First-principles data

Task: estimate the r²SCAN result for AgCu2 in P-3m1.
Answer: average DOS within approximately ±0.2 eV of the Fermi level 0.279 states/eV per atom and average Fermi velocity 11.72 10⁵ m/s

Q: What does GGA-PBEsol give for KLiCdO2 in C2/m?
A: The effective mass of electrons is 0.37 m_e.

Task: estimate the r2SCAN-L result for the Te_S defect (site 3 of 5) in MgZn7S5Se3 in Cm (1 in 10) (remark: doubtful: it includes the strain energy of another functional's geometry).
Answer: substitutional energy 1.08 eV

Q: What does N12-SX give for the (110) surface of MgVO3 in Cmcm (9.3 Å film)?
A: The maximum spin magnetic moment on a single atom is 0.964 Bohr magnetons.

Q: What does EAM (force field) give for ZrAgAl in P63/mmc (remark: doubtful: it relaxed to a cell whose proportions differ from the given one's by over 8%)?
A: The GH is 27.80 GPa, the Young's modulus E in the Hill approximation is 76.47 GPa, the elastic modulus C11 is 152.0 GPa, the elastic modulus C12 is 83.64 GPa, the elastic modulus C13 is 68.63 GPa and the elastic modulus C33 is 175.7 GPa.

Q: What does HSE give for the Al_Ga defect in BiGaTeO6 in P312 (1 in 6)?
A: The calculated largest gap near EF is 3.634 eV and the calculated ε(lowest unoccupied) − ε(highest occupied) is 3.634 eV.
Experimentally, undoped BiGaTeO6 (P312) has a band gap of 3.49 eV (298 K, UV-vis diffuse reflectance).

Q: What does HSE give for Sc4GeTe3 in Cmmm?
A: The average DOS within approximately ±0.4 eV of the Fermi level is 0.389 states/eV per atom.

Task: estimate the r²SCAN result for the (1 1 0) surface of L21 TiMn2Ge (4.1 Å film) (remark: doubtful).
Answer: work function φ 4.03 eV

Task: estimate the r²SCAN result for CsHg2TlSe4 in I222.
Answer: mean atomic volume 35.4 Å³/atom

Q: What does HISS give for the (0001) surface of TiIr3 in P63/mmc (8.8 Å film)?
A: The calculated VBM–CBM gap is 0.00 eV.

Q: What does GGA-PBEsol give for the Ca_Y defect (14-fold site) in Y6AuAg5 in P2/m (1 in 12)?
A: The average DOS within approximately ±0.4 eV of the Fermi level is 0.732 states/eV per atom.

Task: estimate the GGA-PBEsol result for BaTiPN in P4/nmm.
Answer: average DOS within approximately ±0.4 eV of the Fermi level 0.189 states/eV per atom and mixing enthalpy with respect to P4/nmm BaTiN2 and P4/nmm BaTiP2 119.9 meV atom⁻¹

Task: estimate the PET-OMat-S (machine-learned potential) result for a neutral Ca vacancy (12-fold site) in Ca3Ag2Al9 in C2/m (28-atom cell, from the pure elements).
Answer: ΔEf 2.39 eV

Task: estimate the GGA-PBEsol result for the (10-10) surface of hexagonal ScRuSi (5.9 Å film).
Answer: γ_surf 2.42 J/m^2

Q: What does GGA-PBEsol give for the (10-10) surface of Ti2Cu3Si in P63/mmc (4.2 Å film) (remark: doubtful: the result may have an error that comes from the set-up or the analysis)?
A: The maximum spin magnetic moment on a single atom is 0.937 Bohr magnetons.

Q: What does rev-vdW-DF2 give for a 2D form of TaMo3S4Se4 in Pm (1 layer) (remark: doubtful: it includes the strain energy of another functional's geometry)?
A: The formation enthalpy is -0.83 eV atom⁻¹.